Calculated properties

DFT (r2SCAN) run on SrRu2Te5 (No. 29) finished: volume = 27.0 Å³/atom
hybrid DFT (HSE06) run on CoAl3O6 (No. 155) finished: volume = 8.4 Å³/atom
DFT (r2SCAN) run on La2YGaO6 (No. 36) finished: volume = 14.9 Å³/atom
r2SCAN+rVV10 run on CuFeSe2 (No. 1) finished: volume = 20.8 Å³/atom [observed: CuFeSe2 (P-42c): volume = 21.12 Å³/atom (diffraction)]
DFT (r2SCAN) run on V5O6 (Fddd) finished: volume = 10.1 Å³/atom
DFT (r2SCAN) run on MgCu2-type YFe2 finished: volume = 16.6 Å³/atom
r2SCAN+U run on CoGaNbO6 (No. 5) finished: volume = 10.8 Å³/atom
DFT (r2SCAN) run on Fe6RhGaN2 (No. 166) finished: volume = 11.2 Å³/atom
r2SCAN+rVV10 run on CuMgNiCoSe4 (No. 11) finished: volume = 17.6 Å³/atom
DFT (r2SCAN) run on Fe4AlGe2Si4 (No. 123), nonmagnetic calculation finished: volume = 12.8 Å³/atom
DFT (r2SCAN) run on VCu (No. 129) finished: volume = 12.6 Å³/atom
DFT (r2SCAN) run on Hf4CrGa3N (No. 162) finished: volume = 16.1 Å³/atom
DFT (r2SCAN) run on CoCr2O4 spinel finished: volume = 10.3 Å³/atom [observed: volume = 10.34 Å³/atom (diffraction)]
DFT (r2SCAN) run on CaAu5 (No. 216) finished: volume = 19.7 Å³/atom
r2SCAN+rVV10 run on ZnBe2Te3 (Cc) finished: volume = 24.2 Å³/atom
DFT (r2SCAN) run on Cu2Ga2O5 (No. 2) finished: volume = 10.7 Å³/atom